We ran r²SCAN+U on Li$_{5}$V$_{3}$O$_{8}$ (space group C2/c, #15) and found that its volume is 9 Å³/atom.
We ran r²SCAN on RbInH (space group R$\bar{3}$m, #166) and found that its volume is 29 Å³/atom.
When altaite (lead(II) telluride) is calculated with r²SCAN, the volume is 35 Å³/atom. In experiments on it, the volume is 33.90 Å³/atom (diffraction).
We ran r²SCAN on CmRhAl (space group Pnma) and found that its volume is 20 Å³/atom.
When RbBr2 (space group I4/mmm) is calculated with r²SCAN+rVV10, the volume is 38 Å³/atom.
We ran r²SCAN+U on Tl$_{2}$NiMnCl$_{6}$ (space group P4/mmm, #123) and found that its volume is 24 Å³/atom.
When KBaAl$_{4}$Si$_{4}$ (space group P4/mmm, #123) is calculated with r²SCAN, the volume is 24 Å³/atom.
When LiWOF$_{2}$ (space group P1, #1) is calculated with r²SCAN+rVV10, the volume is 11 Å³/atom.
When RaSn$_{2}$As$_{2}$ (space group R$\bar{3}$m, #166) is calculated with rev-vdW-DF2, the volume is 31 Å³/atom.
We ran r²SCAN on LiFeAlSi (space group F$\bar{4}$3m, #216) (non-spin-polarized) and found that its volume is 11 Å³/atom.
When Ti$_{2}$RuRh (space group Fm$\bar{3}$m, #225) is calculated with r²SCAN, the volume is 15 Å³/atom.
We ran r²SCAN+D4 on OH$_{2}$I$_{2}$Cl (space group C2, #5) and found that its volume is 24 Å³/atom.
When orthorhombic sodium perchlorate (space group Cmcm, #63) is calculated with vdW-DF-cx, the volume is 14 Å³/atom. In the lab, it shows a volume of 13.58 Å³/atom (diffraction).
We ran r²SCAN+rVV10 on TaOF$_{3}$ (tantalum oxytrifluoride) (space group P2$_{1}$, #4) and found that its volume is 13 Å³/atom.
When HfTa$_{2}$CAs (space group Cmcm, #63) is calculated with r²SCAN, the volume is 15 Å³/atom.
We ran r²SCAN on LiBC (lithium borocarbide) (space group P6$_{3}$/mmc, #194) and found that its volume is 8 Å³/atom.
When Ce$_{2}$W$_{9}$O$_{27}$ (space group Pmmm, #47) is calculated with r²SCAN, the volume is 14 Å³/atom.
When RbBiF$_{6}$ (rubidium hexafluorobismuthate) (space group R$\bar{3}$, #148) is calculated with PBE, the volume is 19 Å³/atom. When RbBiF6 (R-3) is measured, the volume is 16.93 Å³/atom (diffraction).
When RbBePO$_{4}$ (rubidium beryllium phosphate) (space group F$\bar{4}$3m, #216) is calculated with r²SCAN, the volume is 14 Å³/atom.
When HgWO$_{4}$ (mercury(II) tungstate) (space group C2/c, #15) is calculated with PBEsol, the volume is 14 Å³/atom. Measurements on HgWO4 (C2/c) find a volume of 13.47 Å³/atom (295 K, diffraction).
We ran PBE on Mn2Pd4ZnGa (space group Cmmm) and found that its volume is 15 Å³/atom.
We ran r²SCAN on CrPdP (space group Pnma, #62) and found that its volume is 14 Å³/atom.
When Ba$_{2}$MnFeO$_{6}$ (space group Cc, #9) is calculated with r²SCAN+U, the volume is 13 Å³/atom.
We ran HSEsol on FrAg$_{3}$S$_{2}$ (space group P$\bar{3}$m1, #164) and found that its volume is 32 Å³/atom.
When CoNi$_{3}$Pt$_{4}$ (space group P4/mmm, #123) is calculated with r²SCAN, the volume is 13 Å³/atom.
When LiHfIrSn (space group F$\bar{4}$3m, #216) is calculated with r²SCAN, the volume is 17 Å³/atom.
When CaInAlP2 (space group P63mc) is calculated with r²SCAN, the volume is 23 Å³/atom.
We ran r²SCAN on MgRuGe (space group Pnma, #62) (non-spin-polarized) and found that its volume is 16 Å³/atom.
We ran r²SCAN on Rh$_{4}$SbTe$_{7}$ (space group R3, #146) and found that its volume is 23 Å³/atom.
We ran optB86b-vdW on TlLuF$_{4}$ (space group Pmc2$_{1}$, #26) and found that its volume is 16 Å³/atom.
When FeO (ferrous oxide) (space group C2/m, #12) is calculated with r²SCAN+U, the volume is 18 Å³/atom. When FeO (R-3m) is measured, the volume is 10.04 Å³/atom (12 K, diffraction).
We ran r²SCAN on LaAuSn (space group P6$_{3}$mc, #186) and found that its volume is 27 Å³/atom.